First-principles data

Formula; Symmetry; Case; Theory; Result; measured
V4Fe4BiSb3; P-43m, #215; -; SevenNet-0 (machine-learned potential); "polycrystalline shear wave velocity 1.176 km s⁻¹; Debye temperature from elastic wave velocities 156.0 K"; -
orthorhombic ZnGeN2; -; -; GGA-PBEsol; calculated lowest direct band-gap energy E_dir 1.660 eV; band gap 3.2 eV
ReSTe; R3m, #160; free-standing 2D crystal, thickness 1 layer; GGA-PBE; density of states within about 0.2 eV of the Fermi energy 0.763 states/eV per atom; -
LiF; -; -; GGA-PBEsol; V/N 8.2 Å^3/atom; volume 8.17 Å³/atom (diffraction)
HfTa4C5; R-3m, #166; N_C (site 1 of 3), N doping level: 20%; GGA-PBEsol; density of states within about 0.4 eV of the Fermi energy 0.291 states/eV per atom; -
(11-20) AlBN2 surface; R3m, #160; thickness t = 8.5 Å; GGA-PBEsol; EA 2.65 eV; -
LiC6; Cmmm, #65; -; GGA-PBE; "a-axis length 4.326 Å; b 7.494 Å; c-axis length 3.747 Å"; -
(11-20) ordered MgS0.25Se0.75 surface; P-6m2, #187; thickness t = 6.7 Å; r²SCAN; EA 2.80 eV; -